Simulation summary

Formula  Symmetry  lab value  Method  Remark  Result
Zn$_{3}$Hg$_{3}$TeS$_{2}$Se$_{3}$  P31m, no. 157  -  DFT (PBE)  -  G$_{Hill}$ 18.24 GPa; polycrystalline Young's modulus (Hill) 48.57 GPa; highest zone-center phonon frequency of the computed cell 271.4 cm^-1; mixing energy relative to HgZnSSe and HgZnTeSe in the P3m1 structure 0.404 meV/atom; Poisson's ratio ν$_{H}$ in the Hill approximation 0.332; v$_{L}$ (polycrystal) 3.369 km/s
SnCd$_{2}$S$_{3}$  P2$_{1}$/m, no. 11  -  PET-MAD-S 1.6 (machine-learned potential)  -  G$_{Hill}$ 29.09 GPa; polycrystalline Young's modulus (Hill) 76.20 GPa; highest zone-center phonon frequency of the computed cell 256.8 cm^-1; Poisson's ratio ν$_{H}$ in the Hill approximation 0.310; v$_{L}$ (polycrystal) 4.329 km/s; shear sound speed (polycrystalline) 2.272 km/s
ordered NiHf$_{0.5}$Ti$_{0.5}$O$_{3}$  R3, no. 146  -  CHGNet 0.3.0 (machine-learned potential)  -  G$_{Hill}$ 53.33 GPa; polycrystalline Young's modulus (Hill) 141.8 GPa; mixing energy relative to NiTiO$_{3}$ and NiHfO$_{3}$ in the R$\bar{3}$ structure 1.255 meV/atom; Poisson's ratio ν$_{H}$ in the Hill approximation 0.329; v$_{L}$ (polycrystal) 5.602 km/s; shear sound speed (polycrystalline) 2.827 km/s
IrCoGe2  P21  -  MACE-MPA-0 (machine-learned potential)  -  G$_{Hill}$ 53.98 GPa; polycrystalline Young's modulus (Hill) 141.3 GPa
InAlGa2O6  R3  -  r2SCAN meta-GGA  -  G$_{Hill}$ 96.56 GPa; polycrystalline Young's modulus (Hill) 252.3 GPa; c$_{11}$ 387.3 GPa; c$_{12}$ 176.1 GPa; c$_{13}$ 125.2 GPa; c$_{33}$ 341.8 GPa
diamond cubic Si  Fd-3m  shear modulus = 68.9 GPa, Young's modulus = 160 GPa (298 K), C11 = 167 GPa, C12 = 64 GPa (cubic, single crystal, 298 K), C44 = 79.6 GPa (cubic, single crystal, 298 K), Poisson's ratio = 0.23 (polycrystal)  r2SCAN meta-GGA  -  G$_{Hill}$ 69.19 GPa; polycrystalline Young's modulus (Hill) 167.9 GPa; c$_{11}$ 168.6 GPa; c$_{12}$ 62.01 GPa; c$_{44}$ 82.40 GPa; Poisson's ratio ν$_{H}$ in the Hill approximation 0.213
SnNiCuAg  Pmn2$_{1}$, no. 31  -  SevenNet-l3i5 (machine-learned potential)  -  G$_{Hill}$ 26.45 GPa; polycrystalline Young's modulus (Hill) 73.41 GPa
BaLi$_{4}$Se$_{2}$I$_{2}$  P4/mmm, no. 123  -  SevenNet-l3i5 (machine-learned potential)  -  G$_{Hill}$ 9.93 GPa; polycrystalline Young's modulus (Hill) 25.58 GPa; c$_{11}$ 40.17 GPa; c$_{12}$ 16.53 GPa; c$_{13}$ 10.63 GPa; c$_{33}$ 28.79 GPa
AlInZnO$_{4}$  Imma, no. 74  -  MACE-MPA-0+D3(BJ) (machine-learned potential)  -  G$_{Hill}$ 74.64 GPa; polycrystalline Young's modulus (Hill) 195.1 GPa
InAlO$_{3}$  R32, no. 155  -  DFT (PBEsol)  -  G$_{Hill}$ 90.12 GPa; polycrystalline Young's modulus (Hill) 235.2 GPa; c$_{11}$ 355.2 GPa; c$_{12}$ 169.8 GPa; c$_{13}$ 121.2 GPa; c$_{33}$ 293.7 GPa
PtPdSr  Imma, no. 74  -  PET-OMat-S (machine-learned potential)  -  G$_{Hill}$ 38.90 GPa; polycrystalline Young's modulus (Hill) 102.7 GPa; highest zone-center phonon frequency of the computed cell 194.0 cm^-1; mixing energy relative to SrPt$_{2}$ and SrPd$_{2}$ in the Fd$\bar{3}$m structure -4.750 meV/atom; Poisson's ratio ν$_{H}$ in the Hill approximation 0.320; v$_{L}$ (polycrystal) 3.745 km/s
ordered CuIn$_{0.5}$Al$_{1.5}$  Fmm2, no. 42  -  PET-OMat-S (machine-learned potential)  -  G$_{Hill}$ 21.42 GPa; polycrystalline Young's modulus (Hill) 59.15 GPa
ordered K$_{0.75}$Na$_{0.25}$H  Pm$\bar{3}$m, no. 221  -  DFT (PBEsol)  -  G$_{Hill}$ 12.38 GPa; polycrystalline Young's modulus (Hill) 29.70 GPa; Poisson's ratio ν$_{H}$ in the Hill approximation 0.200; v$_{L}$ (polycrystal) 4.714 km/s; shear sound speed (polycrystalline) 2.888 km/s; Debye temperature from elastic wave velocities 348.6 K
Ge4Te3Se  R3m  -  DFT-LDA  -  G$_{Hill}$ 32.60 GPa; polycrystalline Young's modulus (Hill) 78.98 GPa; c$_{11}$ 106.7 GPa; c$_{12}$ 23.11 GPa; c$_{13}$ 28.65 GPa; c$_{33}$ 54.22 GPa
PdNi$_{2}$Pt$_{2}$  Cm, no. 8  -  EAM (force field)  -  G$_{Hill}$ 56.92 GPa; polycrystalline Young's modulus (Hill) 157.4 GPa; highest zone-center phonon frequency of the computed cell 222.5 cm^-1; mixing energy relative to Pt$_{2}$Ni$_{3}$ and Pt$_{2}$Pd$_{3}$ in the C2/m structure 34.30 meV/atom; Poisson's ratio ν$_{H}$ in the Hill approximation 0.383; v$_{L}$ (polycrystal) 4.400 km/s
B$_{6}$P$_{5}$N  Cm, no. 8  -  GFN1-xTB (tight binding)  -  G$_{Hill}$ 151.7 GPa; polycrystalline Young's modulus (Hill) 357.1 GPa; Poisson's ratio ν$_{H}$ in the Hill approximation 0.177; hardness (Vickers, empirical estimate) 22.91 GPa
InAlGaScO$_{6}$  R3, no. 146  -  SevenNet-l3i5 (machine-learned potential)  -  G$_{Hill}$ 77.54 GPa; polycrystalline Young's modulus (Hill) 201.6 GPa; c$_{11}$ 321.4 GPa; c$_{12}$ 155.4 GPa; c$_{13}$ 93.56 GPa; c$_{33}$ 228.3 GPa
ordered AlP$_{0.4}$As$_{0.6}$  Imm2, no. 44  -  PET-OMat-S (machine-learned potential)  -  G$_{Hill}$ 42.01 GPa; polycrystalline Young's modulus (Hill) 105.6 GPa
rock-salt BaS  Fm-3m  -  PET-OMat-S (machine-learned potential)  -  G$_{Hill}$ 24.15 GPa; polycrystalline Young's modulus (Hill) 60.67 GPa; c$_{11}$ 89.73 GPa; c$_{12}$ 17.39 GPa; c$_{44}$ 18.32 GPa; Poisson's ratio ν$_{H}$ in the Hill approximation 0.256
ordered In$_{0.4}$Ga$_{0.2}$Al$_{0.4}$Sb  Imm2, no. 44  -  DFT (PBE)  -  G$_{Hill}$ 24.52 GPa; polycrystalline Young's modulus (Hill) 61.67 GPa; Poisson's ratio ν$_{H}$ in the Hill approximation 0.257; hardness (Vickers, empirical estimate) 3.703 GPa; v$_{L}$ (polycrystal) 3.910 km/s; shear sound speed (polycrystalline) 2.235 km/s
TlGaTe2  I4/mcm  -  BLYP  -  G$_{Hill}$ 9.66 GPa; polycrystalline Young's modulus (Hill) 24.98 GPa; c$_{11}$ 27.21 GPa; c$_{12}$ 16.63 GPa; c$_{13}$ 11.11 GPa; c$_{33}$ 52.65 GPa
MnCo2Ni  Pmm2  -  MEAM (force field)  -  G$_{Hill}$ 73.46 GPa; polycrystalline Young's modulus (Hill) 195.0 GPa; Poisson's ratio ν$_{H}$ in the Hill approximation 0.327; v$_{L}$ (polycrystal) 5.788 km/s; shear sound speed (polycrystalline) 2.933 km/s; Debye temperature from elastic wave velocities 436.8 K
platinum (Pt)  -  shear modulus = 64.2 GPa (pure, drawn), Young's modulus = 168 GPa (293 K), C11 = 346.7 GPa (fcc, 298 K), C12 = 251 GPa (fcc), C44 = 77 GPa (extrapolated to 0 K), Poisson's ratio = 0.397 (fcc, 298 K, annealed)  MACE-MPA-0 (machine-learned potential)  -  G$_{Hill}$ 49.09 GPa; polycrystalline Young's modulus (Hill) 138.2 GPa; c$_{11}$ 292.8 GPa; c$_{12}$ 228.8 GPa; c$_{44}$ 65.46 GPa; Poisson's ratio ν$_{H}$ in the Hill approximation 0.408
NiCoBa$_{2}$O$_{5}$  P4/mmm, no. 123  -  SevenNet-0 (machine-learned potential)  -  G$_{Hill}$ 37.80 GPa; polycrystalline Young's modulus (Hill) 100.8 GPa; c$_{11}$ 162.4 GPa; c$_{12}$ 41.06 GPa; c$_{13}$ 88.98 GPa; c$_{33}$ 162.8 GPa
Al$_{3}$Ga$_{2}$InP$_{6}$  P31m, no. 157  -  GFN1-xTB (tight binding)  -  G$_{Hill}$ 35.62 GPa; polycrystalline Young's modulus (Hill) 91.51 GPa; highest zone-center phonon frequency of the computed cell 374.2 cm^-1; mixing energy relative to GaAlP$_{2}$ and InAlP$_{2}$ in the P3m1 structure -41.13 meV/atom; Poisson's ratio ν$_{H}$ in the Hill approximation 0.284; hardness (Vickers, empirical estimate) 5.379 GPa
ordered Hf$_{0.5}$Ti$_{0.5}$GeSi  C2, no. 5  -  PET-OMat-S (machine-learned potential)  -  G$_{Hill}$ 83.42 GPa; polycrystalline Young's modulus (Hill) 203.8 GPa
GaIn$_{2}$Al$_{3}$N$_{6}$  P1, no. 1  -  MACE-MPA-0 (machine-learned potential)  -  G$_{Hill}$ 90.39 GPa; polycrystalline Young's modulus (Hill) 229.5 GPa; highest zone-center phonon frequency of the computed cell 686.6 cm^-1; mixing energy relative to AlGaN$_{2}$ and AlInN$_{2}$ in the Cm structure -9.402 meV/atom; Poisson's ratio ν$_{H}$ in the Hill approximation 0.270; hardness (Vickers, empirical estimate) 13.65 GPa
Zn$_{3}$CdMg$_{2}$O$_{6}$  R3, no. 146  -  SevenNet-0 (machine-learned potential)  -  G$_{Hill}$ 37.66 GPa; polycrystalline Young's modulus (Hill) 102.2 GPa; highest zone-center phonon frequency of the computed cell 556.4 cm^-1; mixing energy relative to MgZnO$_{2}$ and CdZnO$_{2}$ in the P3m1 structure -3.345 meV/atom; Poisson's ratio ν$_{H}$ in the Hill approximation 0.356; v$_{L}$ (polycrystal) 5.918 km/s
AlGa$_{2}$In$_{3}$As$_{3}$N$_{3}$  P3m1, no. 156  -  PET-MAD-S 1.6 (machine-learned potential)  -  G$_{Hill}$ 37.36 GPa; polycrystalline Young's modulus (Hill) 98.29 GPa; c$_{11}$ 135.0 GPa; c$_{12}$ 61.91 GPa; c$_{13}$ 55.51 GPa; c$_{33}$ 190.1 GPa
Ni$_{7}$CoFe$_{8}$  P2/m, no. 10  -  MACE-MPA-0 (machine-learned potential)  -  G$_{Hill}$ 78.95 GPa; polycrystalline Young's modulus (Hill) 205.4 GPa
Al$_{2}$CuAg  Imm2, no. 44  -  EAM (force field)  doubtful: it relaxed to a cell whose proportions differ from the given one's by over 8%  G$_{Hill}$ 34.25 GPa; polycrystalline Young's modulus (Hill) 93.19 GPa; Poisson's ratio ν$_{H}$ in the Hill approximation 0.361; v$_{L}$ (polycrystal) 5.143 km/s; shear sound speed (polycrystalline) 2.402 km/s; Debye temperature from elastic wave velocities 321.1 K
CoRh  P$\bar{6}$m2, no. 187  -  PET-OMat-S (machine-learned potential)  -  G$_{Hill}$ 107.5 GPa; polycrystalline Young's modulus (Hill) 256.8 GPa; c$_{11}$ 298.4 GPa; c$_{12}$ 62.96 GPa; c$_{13}$ 56.02 GPa; c$_{33}$ 312.1 GPa